First-principles data

## trigonal AlIn4BN6 in P3m1, no. 156
DFT (PBEsol) results
V/N: 13.0 Å^3/atom

## tetragonal ordered ZnTe0.5Se0.5 in P-4m2, no. 115, (100) plane strained biaxially by +0.5%
RPBE results
V/N: 28.6 Å^3/atom

## rhombohedral AlCu2Ir in R3m, no. 160, at 2.5 gigapascals
PET-OMAD-S (machine-learned potential) results
V/N: 12.4 Å^3/atom

## orthorhombic ordered W0.5Mo0.5O3 in Pmm2, no. 25
DFT (PBE) results
V/N: 14.4 Å^3/atom

## trigonal Sc3Ge2Cl in P-3m1, no. 164
PET-OMAD-S (machine-learned potential) results
V/N: 20.2 Å^3/atom

## hexagonal MoTaS2Te2 in P-6m2, no. 187, uniaxial [0001] strain of -0.8%
DFT-LDA results
V/N: 20.1 Å^3/atom

## wurtzite indium monoantimonide in P6_3mc, no. 186, starting prototype: wurtzite
PET-MAD-S 1.6 (machine-learned potential) results
V/N: 35.0 Å^3/atom
expt.: InSb (F-43m): volume 33.98 Å³/atom (diffraction)

## TiSiC2 in Pm
PET-OMat-S (machine-learned potential) results
V/N: 11.9 Å^3/atom

## rock-salt AgCl in Fm-3m
DFT-LDA results
V/N: 19.2 Å^3/atom
expt.: volume 21.33 Å³/atom (diffraction)

## tetragonal InPb2PO6 in P4/mmm, no. 123
DFT-LDA results
V/N: 12.1 Å^3/atom

## tetragonal TaVO4 in P-4m2, no. 115
DFT (PBEsol) results
V/N: 9.8 Å^3/atom

## orthorhombic ordered Si0.125Ge0.875 in Pmm2, no. 25, (001) plane strained biaxially by +0.5%
MACE-MPA-0 (machine-learned potential) results
V/N: 23.3 Å^3/atom

## NbP in I41md
r2SCAN meta-GGA results
V/N: 16.1 Å^3/atom

## monoclinic Ni4YLuSi4 in C2/m, no. 12
SevenNet-l3i5 (machine-learned potential) results
V/N: 14.8 Å^3/atom

## trigonal ordered Si0.5Sn0.5 in P3m1, no. 156
DFT-LDA results
V/N: 26.2 Å^3/atom

## orthorhombic ZrHf2C3 in Cmcm, no. 63
DFT (PBE) results
V/N: 12.8 Å^3/atom

## rutile tin(IV) oxide, (110) plane strained biaxially by +1%
rigid-ion Morse (force field) results
V/N: 12.2 Å^3/atom
expt.: unstrained SnO2 (P42/mnm): volume 11.92 Å³/atom (diffraction)

## cubic dicopper sulfide
PBE+D4 results
V/N: 13.9 Å^3/atom
expt.: Cu2S (P43212): volume 15.02 Å³/atom (diffraction)

## orthorhombic InKSTe in Pmm2, no. 25
r2SCAN meta-GGA results
V/N: 36.9 Å^3/atom

## trigonal GeSi2 in P3m1, no. 156
DFT-LDA results
V/N: 20.2 Å^3/atom

## tetragonal PbSi2N4 in I-42d, no. 122
DFT (PBE) results
V/N: 12.1 Å^3/atom

## γ-CuTi in P4/nmm, no. 129, (110) plane strained biaxially by +1.5%
EAM (force field) results
V/N: 15.1 Å^3/atom
expt.: unstrained CuTi (P4/nmm): volume 14.22 Å³/atom (diffraction)

## orthorhombic CuNi3Co4 in Pmmm, no. 47, at 4 gigapascals
DFT-LDA results
V/N: 10.0 Å^3/atom

## TiZrS4 in P-3m1
r²SCAN+D3(BJ) results
V/N: 20.9 Å^3/atom

## cubic titanium orthosilicate in F-43m, no. 216
DFT (PBE) results
V/N: 21.0 Å^3/atom

## antiperovskite La3AlN in Pm-3m
DFT (PBEsol) results
V/N: 25.4 Å^3/atom

## beta-tritin tetranitride
SevenNet-0+D3(BJ) (machine-learned potential) results
V/N: 17.0 Å^3/atom

## trigonal SnZrS3Te in P3m1, no. 156, (0001) plane strained biaxially by -1.5%
PBE+D3(BJ) results
V/N: 23.7 Å^3/atom

## monoclinic PtCoSi2 in P2_1, no. 4, (001) plane strained biaxially by -3%
DFT (PBE) results
V/N: 12.9 Å^3/atom

## TiCr3O6 in R3, +2% uniaxial strain along [1-100]
MACE-MPA-0 (machine-learned potential) results
V/N: 10.7 Å^3/atom

## rhombohedral MgGaAlO4 in R3m, no. 160, at 6 gigapascals
DFT (PBEsol) results
V/N: 10.0 Å^3/atom

## tetragonal VTaN2 in P4/mmm, no. 123, at 2.5 gigapascals
PET-OMAD-S (machine-learned potential) results
V/N: 9.5 Å^3/atom